DFT results

We ran PBEsol on SnWO$_{5}$ (Pmn2$_{1}$) (under 3 GPa pressure) and found that its V/N is 13.8 A^3/atom.

We ran WC on VZn$_{3}$ (Pm$\bar{3}$m) and found that its C$_{44}$ is 96.80 GPa, its Poisson's ratio (Voigt–Reuss–Hill average) is 0.268, its aggregate compressional wave velocity V$_{P}$ is 5.505 km/s, its polycrystalline shear wave velocity is 3.102 km/s and its θ$_{D}$ from elastic constants is 432.7 K.

When KCrP$_{2}$S$_{7}$ (C2) is calculated with HSE06, the magnetization M is 0.27 Bohr magnetons per atom.

When TiTaRuCo (P4mm) (+1% biaxial strain in the (110) plane) is calculated with PBE, the V/N is 14.8 A^3/atom.

We ran r²SCAN+rVV10 on HfSeS (P-3m1) (+1.5% biaxial strain in the (0001) plane) and found that its effective mass of electrons is 0.58 m₀.

We ran PBE+D3(BJ) on Sb2S3 (R-3m) (+1% biaxial strain in the (0001) plane, other dimensions held) and found that its E$_{strain}$ is 1.846 meV atom⁻¹ and its mean biaxial stress (tension positive) is 1.251 GPa.

When HfZr$_{3}$O$_{8}$ (P$\bar{4}$2m) is calculated with PET-OMat-S (machine-learned potential), the V/N is 11.5 A^3/atom.

When BaSn (Cmcm) is measured, the volume is 38.53 Å³/atom (diffraction). When BaSn (Cmcm) is calculated with PET-OMat-S (machine-learned potential), the V/N is 40.8 A^3/atom.